DFT results

Within r2SCAN meta-GGA, hexagonal close-packed Ag (under 1.5 GPa pressure) is found to have an electrical resistivity at 300 K of 1.8 uOhm cm. Experiment gives Ag (Fm-3m) at ambient pressure a resistivity of 1.59 μΩ cm (DC).
Within SevenNet-0 (machine-learned potential), Nb2W2C3 in I4/mmm (remark: without LO-TO splitting) is found to have a highest Γ-point phonon frequency of 585 cm-1.
Within r2SCAN meta-GGA, intermetallic AuPd2In in P-3m1, #164 is found to have an incompressibility of 127 GPa.
Within PBE+D3(BJ)+SOC, cubic CdSe in F-43m, #216 is found to have a volume per atom of 28.7 Å3/atom. As measured, CdSe (P63mc) has a volume of 28.05 Å³/atom (diffraction).
Within PET-OMAD-S (machine-learned potential), cadmium zirconium oxide (CdZrO3) in R-3, #148 is found to have an elastic modulus C44 of 35.55 GPa, a Poisson's ratio (Voigt–Reuss–Hill average) of 0.361, a polycrystalline longitudinal sound velocity of 5.666 km/s, a transverse acoustic velocity v_T in polycrystalline form of 2.643 km/s and a θ_D^el of 375.5 K.
Within DFT (PBEsol), AlB2-type VB2 is found to have a volume per atom of 7.7 Å3/atom. As measured, VB2 (P6/mmm) has a volume of 7.93 Å³/atom (295 K, diffraction).
Within PET-OMAD-S (machine-learned potential), zinc-blende BeTe is found to have a polycrystalline longitudinal sound velocity of 4.620 km/s, a transverse acoustic velocity v_T in polycrystalline form of 2.735 km/s and a θ_D^el of 321.3 K.
rock-salt LaSb in Fm-3m, #225 was studied in MS2, where its calculated E_gap equals 0.00 eV. In experiments on LaSb (Fm-3m), the band gap is 0 eV (NaCl type, a metal, no gap).